Calculated properties

According to PBE, HfZr$_{2}$CN$_{2}$ in No. 5 (ordered C2 structure with 56% unlike-atom pairs) has a calculated band gap of 0.00 eV. According to PBE, CdCrSe$_{2}$ in No. 160 (+2% strain along [11$\bar{2}$0], no Poisson relaxation) has a calculated band gap of 0.00 eV. According to HSE06@PBE, Na$_{2}$TaNbO$_{6}$ in No. 146 (-0.5% uniaxial strain parallel to [0001]) has a calculated band gap of 4.54 eV. According to PBEsol, Na5LiF6 in C2/m (-1% uniaxial strain along [100]) has a calculated band gap of 6.36 eV. According to HSE06, Ba$_{3}$ZrTi$_{2}$O$_{9}$ in No. 99 has a calculated band gap of 3.23 eV. According to PBEsol, Ru5Ir in P-6m2 (+1.6% uniaxial strain along [1-100]) has a calculated band gap of 0.00 eV. According to r2SCAN, ordered Sc$_{0.875}$In$_{0.125}$N in No. 10 (-3.6% uniaxial strain parallel to [001]) has a calculated band gap of 0.60 eV. At the GW (G₀W₀@PBE) level, GaAlO$_{3}$ in No. 161 (P = 10 GPa) shows a calculated band gap of 6.71 eV. In the lab, GaAlO3 (alloy, R-3c) shows a band gap of 6.45 eV (film, XPS energy-loss onset). According to LDA, titanium monoaluminide (TiAl) in No. 187 (+2% isotropic strain within the (0001) plane) has a calculated band gap of 0.00 eV. As measured, unstrained TiAl (P4/mmm) has a band gap of 0 eV (metallic, no gap). At the LDA level, SiSeI2 in C2/m shows a calculated band gap of 0.00 eV. At the r2SCAN level, SrPbTi$_{2}$O$_{6}$ in No. 44 (+3% uniaxial strain parallel to [001]) shows a calculated band gap of 2.66 eV. In experiments on Pb0.5Sr0.5TiO3 (alloy), the optical gap is 3.55 eV (film). At the HSE06@PBE level, wurtzite zinc monoxide in No. 186 (+5.4% [0001]/[11$\bar{2}$0] shear strain) shows a calculated band gap of 2.40 eV. Experimentally, unstrained ZnO (P63mc) has a band gap of 3.2 eV (300 K). According to LDA, Cr$_{2}$PI in No. 31 (+2% strain along [001], no Poisson relaxation) has a calculated band gap of 0.00 eV. According to PBE, CsBaSb$_{4}$ in No. 6 has a calculated band gap of 0.00 eV. At the GW (G₀W₀@PBE) level, zincblende Si$_{0.5}$Ge$_{0.5}$ shows a calculated band gap of 1.02 eV. As measured, Si0.5Ge0.5 (alloy, amorphous) has an optical gap of 1.43 eV (film, hydrogenated a-Si,Ge:H, about 50 at.% Ge, magnetron sputtered, Tauc plot). At the GW (G₀W₀@PBE) level, ordered LiCl$_{0.5}$Br$_{0.5}$ in No. 166 (+1.5% [1$\bar{1}$00]/[0001] shear strain) shows a calculated band gap of 7.35 eV. According to PBEsol, W$_{2}$MoSi$_{6}$ in No. 139 has a calculated band gap of 0.00 eV. At the PBEsol level, TiMoN$_{2}$ in No. 194 (same cell size and shape as WMoN$_{2}$) shows a calculated band gap of 0.00 eV. At the PBEsol level, CoPtNi in P3m1 (-0.75% uniaxial strain along [11-20]) shows a calculated band gap of 0.00 eV. According to SCAN, ordered Ga$_{0.25}$Al$_{0.75}$N in No. 6 (+3.6% [100]/[010] shear strain) has a calculated band gap of 3.99 eV. In experiments on Ga0.25Al0.75N (alloy, P63mc), the band gap is 5.2 eV (film, doped, 295 K, photoluminescence). According to PBEsol, β-Ge3N4 in P63/m has a calculated band gap of 1.89 eV. At the r2SCAN level, KScTi2O6 in Amm2 shows a calculated band gap of 2.87 eV. At the HSE06@PBE level, GeSi2O6 in C222 (+3% uniaxial strain along [001], other dimensions held) shows a calculated band gap of 6.30 eV. According to PBEsol, Mg$_{2}$TiSiO$_{6}$ in No. 146 has a calculated band gap of 3.45 eV. At the PBEsol level, ordered CoGe$_{0.25}$Si$_{0.75}$ in No. 146 ((0001) in-plane biaxial strain of +1%, no out-of-plane cell relaxation) shows a calculated band gap of 0.00 eV. At the LDA level, alpha-titanium in No. 194 (-0.8% isotropic strain within the (10$\bar{1}$0) plane) shows a calculated band gap of 0.00 eV. Measurements on unstrained Ti (P63/mmc) find a band gap of 0 eV (a metal, no gap). According to r2SCAN+D3(BJ), ordered WS$_{1.5}$Se$_{0.5}$ in No. 156 has a calculated band gap of 0.71 eV. At the HSE06 level, a sheet of MoSSe shows a calculated band gap of 2.23 eV. At the r2SCAN level, ZnTlGe in P63mc (on the lattice of LiTlGe) shows a calculated band gap of 0.00 eV. According to PBEsol, ThCN in C2/m has a calculated band gap of 1.32 eV. According to r2SCAN, Ba$_{3}$ZrTi$_{2}$Se$_{9}$ in No. 99 (+1.2% isotropic strain within the (100) plane) has a calculated band gap of 0.00 eV. According to PBE+D3(BJ), Sb$_{3}$TeSe$_{2}$ in No. 164 (same cell size and shape as Bi$_{3}$TeSe$_{2}$) has a calculated band gap of 0.00 eV.